monoclinic SiGe₅N₈ (space group Pm, no. 6), [001]–[010] shear strain: +3.6% by HSE06 => calculated energy gap 4.22 eV
cubic TiMnCo₄ (space group F-43m, no. 216), (001) plane strained biaxially by +3% by PBEsol => calculated energy gap 0.00 eV
Zr4GaSi (space group I422), at 6 GPa by LDA => calculated energy gap 0.00 eV
C20H18 (space group C2) by HLE16 => calculated energy gap 3.26 eV
orthorhombic LaNiO₃ (space group Imma, no. 74), (001) plane strained biaxially by -3% by PBEsol+DMFT => calculated energy gap 0.00 eV; vs experiment: unstrained LaNiO3 (R-3c): band gap = 0 eV (a metal, no gap)
CoWF6 (space group R-3), on the lattice of CoCrF6 by r2SCAN (remark: doubtful) => calculated energy gap 0.24 eV
orthorhombic GaBNAs (space group Pmm2, no. 25) by HSE03 => calculated energy gap 0.00 eV
hexagonal LaZnSb (space group P6₃/mmc, no. 194) by LDA => calculated energy gap 0.00 eV
orthorhombic La₂Mn₂O₅ (space group Pbam, no. 55), [001]–[010] shear strain: +4.5% by HSE06 => calculated energy gap 0.00 eV
tetragonal Sr₄Zr₃TiO₁₂ (space group P4/mmm, no. 123), pressurized to 2 GPa by HSEsol => calculated energy gap 3.29 eV
orthorhombic Pb₂Sn₄ZnCdTe₈ (space group Fmmm, no. 69) by r2SCAN => calculated energy gap 0.00 eV
tetragonal IrMn (space group P4/mmm, no. 123), (001) plane strained biaxially by +0.5% by HISS => calculated energy gap 0.00 eV